W3Se2Br12 (P-1) by r2SCAN+rVV10 => volume per atom 28 Å³ per atom
NaFeAs2O7 (C2) by r2SCAN+U => volume per atom 12 Å³ per atom
InSBr (Pmn2_1) by DFT (r2SCAN) => volume per atom 31 Å³ per atom
LuGeCl7 (R-3) by HSEsol => volume per atom 40 Å³ per atom
Re3Be2Si4 (Fddd) by DFT (r2SCAN) => volume per atom 12 Å³ per atom
Th2AuAl3 (P6/mmm) by DFT (r2SCAN) => volume per atom 23 Å³ per atom
LaIrSiP (P4/nmm) by DFT (r2SCAN) => volume per atom 20 Å³ per atom
RbCu4As2 (R-3m), nonmagnetic calculation by DFT (r2SCAN) => volume per atom 19 Å³ per atom
CsCl-type MgPd (Pm-3m) by DFT (r2SCAN) => volume per atom 16 Å³ per atom; vs expt.: volume = 15.19 Å³/atom (diffraction)
Cs2InBi (R3) by DFT (r2SCAN) => volume per atom 47 Å³ per atom
Rb2LiVO4 (Cmc21) by r2SCAN+rVV10 => volume per atom 16 Å³ per atom; vs expt.: volume = 17.05 Å³/atom (diffraction)
Ni2O3 (R-3) by r2SCANh => volume per atom 9 Å³ per atom
RhIrSb2 (P21/m), no spin by DFT (r2SCAN) => volume per atom 19 Å³ per atom
TbCoH3 (Pm-3m) by DFT (PBE) => volume per atom 9 Å³ per atom
AlRhO2 (R-3m) by DFT (r2SCAN) => volume per atom 10 Å³ per atom
YbAuSb (P6_3mc) by DFT (r2SCAN) => volume per atom 24 Å³ per atom; vs expt.: volume = 22.87 Å³/atom (diffraction)
Y5Pd2Bi (I4/mcm) by r2SCAN+rVV10 => volume per atom 26 Å³ per atom
Lu3GaO6 (P21/c) by DFT (PBE) => volume per atom 12 Å³ per atom
Re2Os2IrAl5 (P4mm) by DFT (r2SCAN) => volume per atom 14 Å³ per atom
GaF3 (R-3c) by r2SCAN+U => volume per atom 12 Å³ per atom; vs expt.: volume = 11.77 Å³/atom (293 K, diffraction)
K2SrOsO6 (P2_1/c) by DFT (PBE) => volume per atom 16 Å³ per atom
stannite Cu2MnSnSe4 by r2SCAN+rVV10 => volume per atom 23 Å³ per atom
Na2CrO4 (Cmcm) by r2SCAN+rVV10 => volume per atom 13 Å³ per atom; vs expt.: volume = 13.84 Å³/atom (diffraction)
Na2Cu7S8 (R-3m) by DFT (r2SCAN) => volume per atom 17 Å³ per atom